Calculated properties

compound & space group & case & method & result & observed \\
\hline
tetragonal ordered SrMg0.5Zn0.5 & No. 123 & - & PBEsol+SOC & near-Fermi-level density of states (DOS, window half-width ≈ 0.2 eV) 0.752 states/eV per atom; average Fermi velocity 4.270 10⁵ m/s; G_VRH 14.77 GPa; Young's modulus (Voigt–Reuss–Hill average) 36.74 GPa; single-crystal elastic constant C11 39.23 GPa; single-crystal elastic constant C12 15.29 GPa & - \\
tetragonal TiAu2 & No. 139 & biaxially strained by +1.2% in the (100) plane & HSE06 & near-Fermi-level density of states (DOS, window half-width ≈ 0.2 eV) 0.306 states/eV per atom; spin polarization near the Fermi level 33.07 %; highest spin moment of any atom 0.724 μB; strain energy 0.382 meV/atom; average in-plane stress (tensile positive) 0.647 GPa & - \\
monoclinic TiAu4Ag & No. 12 & constrained to the HfAu4Ag lattice & vdW-DF2 & near-Fermi-level density of states (DOS, window half-width ≈ 0.2 eV) 0.794 states/eV per atom & - \\
orthorhombic FeAl & No. 63 & - & r2SCAN+rVV10 & near-Fermi-level density of states (DOS, window half-width ≈ 0.2 eV) 0.435 states/eV per atom; average Fermi velocity 4.899 10⁵ m/s; spin polarization near the Fermi level -29.17 %; highest spin moment of any atom 2.353 μB & FeAl (Pm-3m): ordered moment 0 μB (for Fe) \\